According to HSE, In4Sb2O9 (space group Pbam, No. 55) has a calculated band gap of 3.35 eV. At the HSE06+D3 level, MgSb4Te7 (space group P-3m1) shows a calculated band gap of 0.34 eV. At the HSE level, Ti3MnNd3NaO12 (space group P1, No. 1) (remark: 4f levels left out) shows a calculated band gap of 2.29 eV. At the r2SCANh level, Pb8Zr7TiO24 (lead zirconium titanium oxide) (space group Pm-3m, No. 221) shows a calculated band gap of 3.49 eV. At the HSE level, PtSiS (space group Pca21, No. 29) shows a calculated band gap of 1.88 eV. According to DD-r2SCANH with spin-orbit coupling, Cu2BaGeS4 (space group P3121, No. 152) has a calculated band gap of 2.48 eV. As measured, it has a band gap of 2.49 eV (UV-vis diffuse reflectance). At the r2SCANh level, wurtzite GaN (space group P63mc) shows a calculated band gap of 3.13 eV. When it is measured, the band gap is 3.5 eV (hexagonal, 0 K). According to r²SCAN, Ba2SmNbO6 (barium samarium niobate) (space group Fm-3m, No. 225) (remark: 4f levels left out) has a calculated band gap of 3.51 eV. At the HSE level, In24CoAs7Te24 (space group P1, No. 1) shows a calculated band gap of 0.31 eV. At the HSEsol level, Ge (germanium) shows a calculated band gap of 0.78 eV. According to DD-r2SCANH with spin-orbit coupling, Zn3BeSe4 (zinc beryllium selenide) (space group I-42m, No. 121) has a calculated band gap of 3.30 eV. At the r2SCAN+rVV10 level, Gd3BiO3 (gadolinium bismuth oxide) (space group C2/m, No. 12) shows a calculated band gap of 0.60 eV. At the r²SCAN level, cubic strontium stannate (space group Pm-3m, No. 221) shows a calculated band gap of 2.16 eV. Experimentally, SrSnO3 (perovskite, Pnma) has an optical gap of 4.06 eV. According to r²SCAN, Sc3MgC4 (scandium magnesium carbide) (space group Immm, No. 71) has a calculated band gap of 0.00 eV. At the HSE level, Cd8Zn3PdTe12 (cadmium zinc palladium telluride) (space group P1, No. 1) shows a calculated band gap of 0.56 eV. At the r2SCAN+rVV10 level, AuAsTe (space group C2/m, No. 12) shows a calculated band gap of 0.00 eV. According to HSE, BaGaN (space group C2/m) has a calculated band gap of 0.00 eV. At the r2SCANh level, Sr7Bi12MgO38 (strontium bismuth magnesium oxide) (space group R3, No. 146) shows a calculated band gap of 1.52 eV. At the HSE level, CuMg2AlSe4 (space group I-42m) shows a calculated band gap of 2.71 eV. According to HSE, Ca3Hf2O7 (calcium hafnium oxide) (space group Ccce, No. 68) has a calculated band gap of 5.54 eV. According to HSE, SrCr2O7 (strontium dichromate) (space group P42/nmc, No. 137) has a calculated band gap of 3.92 eV. According to HSE, Ba3U2O19As4 (space group C2/c, No. 15) has a calculated band gap of 4.54 eV. At the G0W0 with spin-orbit coupling level, CsCdAuS2 (cesium cadmium gold sulfide) (space group Cmme, No. 67) shows a calculated band gap of 3.53 eV. Experiment gives CsCdAuS2 (orthorhombic) a band gap of 3.06 eV. At the r²SCAN level, CuZr15O32 (copper zirconium oxide) (space group P1, No. 1) shows a calculated band gap of 0.48 eV. According to HSE, CdCu2GeSeS3 (space group Cm, No. 8) has a calculated band gap of 1.41 eV. According to HSE, Hf4Zr3N8 (hafnium zirconium nitride) (space group C2/m, No. 12) has a calculated band gap of 0.00 eV. According to an optimally tuned hybrid with spin-orbit coupling, BaSrO2 (barium strontium oxide) (space group R-3m, No. 166) has a calculated band gap of 4.74 eV. At the HSE level, CuTiF6 (copper(II) hexafluorotitanate) (space group P-1, No. 2) shows a calculated band gap of 4.50 eV. According to r²SCAN, FeSn4 (space group Cmme) has a calculated band gap of 0.00 eV. At the DD-RSH-CAM with spin-orbit coupling level, Zn5Te4Se (space group I-4) shows a calculated band gap of 2.48 eV. According to HSE, Pb2TeO5 (space group C2/c, No. 15) has a calculated band gap of 3.38 eV. According to r²SCAN, CaNdNi4P4 (calcium neodymium nickel phosphide) (space group P4/mmm, No. 123) (remark: 4f levels left out) has a calculated band gap of 0.00 eV.